BLYP gives monoclinic Mg₂Ni₃O₈ (C2/m) a calculated band gap Eg of 0.78 eV.
HSE06 gives tetragonal Sc₄CGa₂ (I4/mmm) (remark: without LO-TO splitting) an ω_max(Γ) of 548 1/cm.
MACE-MPA-0 (machine-learned potential) predicts that cubic NiCo₂ (Fd3̄m) has an arithmetic mean of the Voigt and Reuss shear moduli of 81.91 GPa, a VRH-averaged elastic modulus E of 217.6 GPa, a C11 of 295.8 GPa, a C12 of 169.0 GPa, a C44 of 97.24 GPa and a Hill-averaged Poisson ratio of 0.328.
SCAN0 gives trigonal In₂Al₄P₃Sb₃ (P3m1) (-3% biaxial strain parallel to (0001)) a calculated lowest direct band-gap energy E_dir of 0.964 eV.
PET-OMat-S (machine-learned potential) gives RuTi2O6 (P312) (+1.5% biaxial strain in the (0001) plane) an energy difference ΔE with respect to the unstrained lattice of 4.556 meV per atom and a direction-averaged in-plane stress σip (positive for tension) of 4.596 GPa.
PET-OMat-S (machine-learned potential) gives CoPd (P4/mmm) (remark: without LO-TO splitting) an ω_max(Γ) of 212 1/cm.
PBEsol+DMFT gives tetragonal Ca₂CrO₄ (I4/mmm) (+1.5% [110]/[001] shear strain) a largest long-lived d-shell local moment in the paramagnetic state of 1.744 μB, a largest instantaneous d-electron local moment of 2.282 μB and a mass enhancement m*/m of 3.476.
PBEsol+D3 gives trigonal In₃Al₃N₄As₂ (P3m1) a calculated band gap Eg of 0.00 eV.
HSE06 predicts that Sc3CrN4 (P2/c) has a calculated lowest direct band-gap energy E_dir of 1.649 eV and a largest single-site spin moment (m_max) of 2.807 μB.
r²SCAN predicts that cubic Ta₇Co (Im3̄m) has an incompressibility of 204 GPa.
r²SCAN predicts that tetragonal Ta₆Mo (I4/mmm) (-3% biaxial strain parallel to (110)) has an out-of-plane strain normal to (110) of 3.384 %.
LDA predicts that hexagonal iron monoxide (P6₃/mmc) (120° magnetic spiral) has a density of electronic states g(E) within roughly 0.4 eV on either side of the Fermi level of 1.059 states/eV per atom, a largest single-site spin moment (m_max) of 3.313 μB and a total energy with respect to the ferromagnetically initialised state of 81.82 meV per Fe atom. Experimentally, FeO (Fm-3m) has an ordered moment of 4.03 μB (for Fe, for the composition Fe₀.₉₉O, at 8 K, by neutron diffraction, on a powder).
r²SCAN predicts that orthorhombic SrLaAgS₂Se (Cmcm) has an electron effective mass m* of 1.15 m_0.
HSE06 gives Cu2HgGeSeTe3 (Cm) (remark: doubtful: it includes the strain energy of another functional's geometry) a heat of formation of -0.25 eV per atom.
PBEsol+SOC predicts that MnAl3 (P42/mnm) (+0.8% biaxial strain in the (001) plane) has a calculated band gap Eg of 0.00 eV. In experiments on unstrained MnAl3 (phase not stated), the band gap is 0 eV (metallic, no gap).
HSE06 predicts that trigonal V₂Re₇ (P3̄m1) (-1.6% biaxial strain parallel to (0001)) has a density of electronic states g(E) within roughly 0.2 eV on either side of the Fermi level of 0.594 states/eV per atom, an energy difference ΔE with respect to the unstrained lattice of 14.08 meV per atom and a direction-averaged in-plane stress σip (positive for tension) of -10.09 GPa.
rVV10 gives monoclinic C₈H₁₀N₂ (P2₁/c) (at 8 GPa) (remark: doubtful) an electron effective mass m* of 1.34 m_0.
HSE06 predicts that tetragonal manganese monotelluride (P4/nmm) (in the CoTe lattice) has a calculated band gap Eg of 0.00 eV. Experimentally, unstrained MnTe (NiAs type, P63/mmc) has a band gap of 1.3 eV.
PBEsol gives a sheet of WMoS₃Se (uniaxial strain of -2% in the sheet plane, transverse to the shortest primitive vector) (remark: doubtful) an ionization potential (IP) of 5.85 eV.
LDA predicts that tetragonal iron mononitride (I4/mmm) has a volume per atom of 7.8 Å³ per atom. In experiments on FeN (F-43m), the volume is 9.99 Å³/atom (diffraction).
r2SCANh gives hexagonal KZnAs (P6₃/mmc) a calculated lowest direct band-gap energy E_dir of 1.216 eV.
r²SCAN gives orthorhombic BaSr₃O₈ (Pmm2) (+1.12% [001]/[100] shear strain) a median optical transition energy E_med of 9.926 eV, an energy difference ΔE with respect to the unstrained lattice of 0.260 meV per atom and a shear stress of 0.402 GPa.
r²SCAN predicts that monoclinic AlGaO₃ (C2/c) (-0.8% biaxial strain parallel to (001)) has an electron effective mass m* of 0.35 m_0.
r²SCAN gives tetragonal AlV₄Mo₅ (P4/mmm) a volume per atom of 14.5 Å³ per atom.
PET-OMat-S (machine-learned potential) predicts that Ge7Si2C (R3m) has an incompressibility of 70 GPa.
PET-OMat-S (machine-learned potential) gives hexagonal Mg₃Y₃RhCuZn (P6̄2c) an incompressibility of 61 GPa.
PBEsol gives orthorhombic lanthanum cobaltate (Imma) a net magnetization of 0.22 μ_B/atom. In the lab, LaCoO3 (perovskite, pseudocubic) shows a saturation moment per atom of 0.7 μB (10 K, per Co, at 25 kOe in plane; epitaxial film, tensile-strained on SrTiO3/Si(100), SQUID magnetometry).
PBEsol gives ScWMo4 (C2/m) (+2% uniaxial strain along [001], other dimensions held) a density of electronic states g(E) within roughly 0.2 eV on either side of the Fermi level of 0.691 states/eV per atom, an energy difference ΔE with respect to the unstrained lattice of 7.193 meV per atom and a longitudinal stress in uniaxial tension (+) or compression (−) of 7.182 GPa.
HSEsol+SOC predicts that tetragonal Lu₅Ru₄In (P4/mmm) has a calculated band gap Eg of 0.00 eV.
CHGNet 0.3.0 (machine-learned potential) gives t-lanthanum orthovanadate (biaxially strained by +2.25% in the (001) plane, cell otherwise fixed) an energy difference ΔE with respect to the unstrained lattice of 7.727 meV per atom and a direction-averaged in-plane stress σip (positive for tension) of 3.412 GPa.
HSE06 gives Mo4Mn5CrFe2 (C2/m) a density of electronic states g(E) within roughly 0.4 eV on either side of the Fermi level of 0.737 states/eV per atom.
SevenNet-l3i5 (machine-learned potential) predicts that Ti2TaNbNi2Ga10 (I4/mmm) has an incompressibility of 118 GPa.